Simulation summary

crystal, space group, system, method, remark, result, measured
Mn₂Pt₃Ni₃, "P4mm, tetragonal", +2% [100] uniaxial strain, GGA-PBEsol, -, "density of states within about 0.2 eV of the Fermi level 1.018 states/eV per atom; spin polarisation near the Fermi level 16.28 %; largest spin moment on one atom 3.425 μB; energy relative to the unstrained cell 2.950 meV/atom; uniaxial stress, positive in tension 3.650 GPa", -
ordered AlAs₀.₂₅Sb₀.₇₅, "Cmmm, orthorhombic", -, PW91, -, density of states within about 0.2 eV of the Fermi level 0.460 states/eV per atom, -
VSnSe3S, -, sheet, RPBE, -, density of states within about 0.2 eV of the Fermi level 0.438 states/eV per atom; spin polarisation near the Fermi level 57.92 %; largest spin moment on one atom 0.984 μB, -
CsCl-type MgSc, -, -1.6% [110] uniaxial strain, GGA-PBE, -, "density of states within about 0.2 eV of the Fermi level 1.241 states/eV per atom; mean Fermi velocity 3.105 10⁵ m/s; energy relative to the unstrained cell 1.228 meV/atom; uniaxial stress, positive in tension -1.055 GPa", -
half-Heusler LuPtBi, "F4̄3m, cubic", -, revPBE, -, density of states within about 0.2 eV of the Fermi level 0.086 states/eV per atom, -
Mo, Im-3m, -, revPBE, -, density of states within about 0.2 eV of the Fermi level 0.637 states/eV per atom; mean Fermi velocity 7.728 10⁵ m/s; shear modulus (Hill average) 120.2 GPa; Young's modulus (Hill average) 312.1 GPa; elastic constant C11 457.8 GPa; elastic constant C12 159.0 GPa, "shear modulus = 126 GPa (bcc), Young's modulus = 320 GPa (bcc, 293 K), C11 = 460 GPa (single crystal, 293 K, ultrasonic), C12 = 176 GPa (bcc, single crystal, 298 K)"
MgSn3, Cmmm, -, revTPSS, "doubtful: the k-mesh, or the interpolation on it, may be too coarse", density of states within about 0.2 eV of the Fermi level 0.504 states/eV per atom; mean Fermi velocity 9.150 10⁵ m/s, -
ordered MnP₀.₅As₀.₅, "Pmn2₁, orthorhombic", (001) in-plane biaxial strain of +3%, GGA-PBEsol, "doubtful: the average over energy may be far from the value at the Fermi level itself, and can even change the other way", density of states within about 0.2 eV of the Fermi level 0.567 states/eV per atom, -
rock-salt InAs, "Fm3̄m, cubic", "+1.6% biaxial strain parallel to (111), zero out-of-plane strain", PBEsol+SOC, -, density of states within about 0.2 eV of the Fermi level 0.589 states/eV per atom; mean Fermi velocity 8.013 10⁵ m/s, -
RuNiCu₂Al₄, "Pmmm, orthorhombic", -, GGA-PBE, -, density of states within about 0.2 eV of the Fermi level 0.352 states/eV per atom, -
PbAlGeH, "P3m1, trigonal", -1.5% [0001] uniaxial strain, GGA-PBEsol, doubtful, density of states within about 0.2 eV of the Fermi level 0.115 states/eV per atom, -
GeSn5, P3m1, -1.5% uniaxial strain along [0001], RPBE, -, "density of states within about 0.2 eV of the Fermi level 0.092 states/eV per atom; energy relative to the unstrained cell 1.640 meV/atom; uniaxial stress, positive in tension -1.003 GPa", -
AgCuMn₂Sb₂, "P4̄m2, tetragonal", (001) in-plane biaxial strain of +1.5%, GGA-PBE, -, density of states within about 0.2 eV of the Fermi level 0.521 states/eV per atom; largest spin moment on one atom 3.519 μB, -
BiTaTe₄, "P6̄m2, hexagonal", -, rev-vdW-DF2, -, density of states within about 0.2 eV of the Fermi level 0.896 states/eV per atom, -
LiCaMg₂, "P4/mmm, tetragonal", (001) in-plane biaxial strain of +2.4%, GGA-PBE, -, "density of states within about 0.2 eV of the Fermi level 0.569 states/eV per atom; mean in-plane stress, positive in tension 0.987 GPa", -
Ti2CSn MAX phase, P63/mmc, -, rSCAN, -, density of states within about 0.2 eV of the Fermi level 0.422 states/eV per atom, -
Mn₆FeCu, "Pm3̄, cubic", -, GGA-PBE, doubtful, density of states within about 0.2 eV of the Fermi level 1.291 states/eV per atom; shear modulus (Hill average) 92.98 GPa; Young's modulus (Hill average) 249.6 GPa; elastic constant C11 461.9 GPa; elastic constant C12 165.0 GPa; elastic constant C44 67.35 GPa, -
TaNbN, P4/nmm, +2% biaxial strain in the (110) plane, LAK, -, density of states within about 0.2 eV of the Fermi level 0.561 states/eV per atom, -
TiTaNbMo₃, "Cmm2, orthorhombic", shear strain of +0.75% between the [001] and [010] directions, GGA-PBE, -, density of states within about 0.2 eV of the Fermi level 0.966 states/eV per atom, -
ReMoSe4, -, sheet, GGA-PBEsol, -, density of states within about 0.2 eV of the Fermi level 0.425 states/eV per atom, -
L12 Fe₃Ge, -, "uniaxial strain ∥ [110]: -1.5%, transverse dimensions constant", GGA-PBE, -, density of states within about 0.2 eV of the Fermi level 0.714 states/eV per atom; mean Fermi velocity 2.441 10⁵ m/s; spin polarisation near the Fermi level -63.21 %; largest spin moment on one atom 2.129 μB, "unstrained Fe3Ge (Pm-3m): ordered moment = 2.2 μB (for Fe, by magnetisation measurements)"
Cu₂Al₃, "P3̄m1, trigonal", -, GGA-PBE, -, density of states within about 0.2 eV of the Fermi level 0.268 states/eV per atom, -
InTlBi2, P3m1, -, GGA-PBEsol, doubtful, density of states within about 0.2 eV of the Fermi level 0.123 states/eV per atom, -
L12 Fe3Pd, Pm-3m, at 3 GPa, r²SCAN, -, density of states within about 0.2 eV of the Fermi level 0.855 states/eV per atom; mean Fermi velocity 3.124 10⁵ m/s; spin polarisation near the Fermi level -72.70 %; largest spin moment on one atom 3.189 μB, -
Ni₃Cu₃Sn₂, "Pm, monoclinic", shear strain of +4.5% between the [010] and [001] directions, r²SCAN, -, density of states within about 0.2 eV of the Fermi level 0.460 states/eV per atom; energy relative to the unstrained cell 4.813 meV/atom; shear stress 2.617 GPa, -
Rb₂Sn₂O₅, "P4/mmm, tetragonal", +1.2% [100] uniaxial strain, LAK, -, density of states within about 0.2 eV of the Fermi level 0.049 states/eV per atom, -
MnP-type CrP, Pnma, -0.75% biaxial strain in the (001) plane, r²SCAN, -, "density of states within about 0.2 eV of the Fermi level 0.742 states/eV per atom; energy relative to the unstrained cell 1.711 meV/atom; mean in-plane stress, positive in tension -3.020 GPa", -
Pd4GeSi3, R3, -, GGA-PBEsol, -, density of states within about 0.2 eV of the Fermi level 0.304 states/eV per atom, -
PtCu2, I4/mmm, -, LDA (VWN), -, density of states within about 0.2 eV of the Fermi level 0.387 states/eV per atom; mean Fermi velocity 7.628 10⁵ m/s, -
Cd₃S₂Te, "I4/mmm, tetragonal", -, GGA-PBE, -, density of states within about 0.2 eV of the Fermi level 0.150 states/eV per atom, -
TiFeCoNi, "P4mm, tetragonal", constrained to the TiFeCoPt lattice, WC, -, density of states within about 0.2 eV of the Fermi level 0.934 states/eV per atom; mean Fermi velocity 1.918 10⁵ m/s; spin polarisation near the Fermi level -63.87 %; largest spin moment on one atom 2.322 μB, -
NiSi, Fm-3m, -, GGA-PBE, -, density of states within about 0.2 eV of the Fermi level 0.590 states/eV per atom; mean Fermi velocity 7.929 10⁵ m/s; energy relative to the P213 structure 420.7 meV/atom, -